Simulation summary

A two-dimensional (2D) nanosheet of monoclinic Sb6SSe3Te5 [Cm, #8] (1 layer) was studied in r2SCAN+D4 (remark: doubtful), where its E_vac − E_CBM equals 4.37 eV. Li substituting for Si (site 1 of 2) in SiO2 [P212121] (1 in 8) was studied in DD-r2SCANH (remark: doubtful), where its theoretical largest Eg near the Fermi energy equals 4.181 eV. In experiments on undoped SiO2 (phase not stated), the band gap is 9.0 eV (indirect). Within SevenNet-l3i5+D3(BJ) (machine-learned potential), the rhombohedral RhAl3S6 (11-20) surface [R-3, #148] (9.0 Å film) is found to have a surface energy per unit area of 0.82 J m-2. Within r2SCAN, the (001) surface of La2GaTe [Cmcm] (8.7 Å film) is found to have a D(E) averaged from about 0.2 eV below to about 0.2 eV above EF of 0.779 states/eV per atom. Within AM05, a Cl_Se center in cubic PbSe2 [Pa-3, #205] (1 in 16) (remark: doubtful: it includes the strain energy of another functional's geometry) is found to have an energy of substitution of -0.70 eV. Within HSE06, a neutral Cu interstitial in FeTeO3F [P21/c] (48-atom cell) (remark: not the ground state) is found to have a theoretical largest Eg near the Fermi energy of 1.387 eV, a theoretical electronic gap between occupied and empty levels of 0.809 eV, a total magnetization of the cell of 39 μB and a maximum local spin moment of 4.194 μB. A V_Ba[0] center (site 1 of 2) in rhombohedral Ba4TaRu3O12 [R-3m, #166] (40-atom cell, from the pure elements) was studied in r2SCAN+D3(BJ) (remark: doubtful: it includes the strain energy of another functional's geometry), where its defect formation enthalpy ΔHf equals 6.94 eV. A K_Cs center in tetragonal CsF2 [I4/mmm, #139] (20% K) was studied in r2SCAN, where its length of lattice vector a equals 4.087 Å, its cell length c equals 7.256 Å, its mean dopant–neighbour distance over the 2 closest atoms equals 2.605 Å and its ΔV/V (per-atom volumes) equals -4.806 %. Within PBEsol, tetragonal VMoO5 [P4/n, #85] is found to have a theoretical energy band gap of 0.00 eV. In experiments on it, the optical gap is 0.9 eV (direct allowed plot, lower of two edges, photoacoustic spectroscopy). Within PBEsol, a film with its surfaces parallel to the (0001) planes of Ge3N4 (about 8 Å thick) is found to have an E_vac − E_VBM of 6.01 eV. Within HSE06, lisiguangite (CuPtBiS3) is found to have a theoretical largest Eg near the Fermi energy of 1.317 eV and a theoretical electronic gap between occupied and empty levels of 1.317 eV. Within r2SCAN, tetragonal YScCu2O2Se2 [P4mm, #99] is found to have a length of lattice vector a of 3.777 Å and a cell length c of 8.740 Å. Within PBEsol, tetragonal TmBi2O4Cl [P4/mmm, #123] is found to have a length of lattice vector a of 3.824 Å and a cell length c of 8.841 Å. When it is measured, a = 3.833, c = 8.868 Å (diffraction). Within PBEsol, the tetragonal GdFe2B2 (100) surface [I4/mmm, #139] (5.4 Å film) is found to have a magnetic moment of 1.90 Bohr magnetons per atom. An In_Mg center (7-fold site) in rhombohedral Mg4PdZn2 [R-3m, #166] (1 in 16) was studied in r2SCAN, where its length of lattice vector a equals 4.543 Å, its cell length c equals 21.86 Å, its mean dopant–neighbour distance over the 7 closest atoms equals 2.795 Å and its ΔV/V (per-atom volumes) equals 0.749 %. A La_Y center in tetragonal YZn2Ga2 [I4/mmm, #139] (20% La) was studied in r2SCAN, where its mean dopant–neighbour distance over the 16 closest atoms equals 3.280 Å and its ΔV/V (per-atom volumes) equals 1.936 %. P4N6O [Pnnm] was studied in HSE06, where its length of lattice vector a equals 6.124 Å, its lattice parameter b equals 6.855 Å, its cell length c equals 6.827 Å, its crystal density equals 2.595 g cm⁻³, its average nearest-neighbor distance equals 1.577 Å and its min. internuclear distance equals 1.556 Å. The (10-10) surface of Nb4W3Mo2 [P-3m1] (15.6 Å film) was studied in HSE12s, where its theoretical energy band gap equals 0.00 eV. the tetragonal Nb5Ru (110) surface [P4/mmm, #123] (4.5 Å film) was studied in HSE06, where its theoretical energy band gap equals 0.00 eV. Within r2SCAN+D3(BJ), tetragonal Sr2PtH4 [I4/mmm, #139] is found to have a theoretical largest Eg near the Fermi energy of 1.313 eV and a theoretical electronic gap between occupied and empty levels of 1.313 eV. the monoclinic KFeAgF6 (100) surface [C2, #5] (5.9 Å film) was studied in optB88-vdW, where its E_vac − E_CBM equals 6.41 eV. Within HSE06, the (11-20) surface of Au3AgZn4 [R-3m] (11.0 Å film) (remark: doubtful) is found to have a D(E) averaged from about 0.2 eV below to about 0.2 eV above EF of 0.288 states/eV per atom. Within r2SCAN+D3(BJ), a Bi_Se center in orthorhombic Hf2N2Se [Immm, #71] (1 in 5) is found to have a total magnetization of the cell of 1 μB and a maximum local spin moment of 0.355 μB. Within r2SCAN+rVV10, a Fe_Mo center (site 3 of 4) in monoclinic WMo4S8Se2 [Cm, #8] (1 in 12) is found to have a total magnetization of the cell of 2 μB and a maximum local spin moment of 2.006 μB.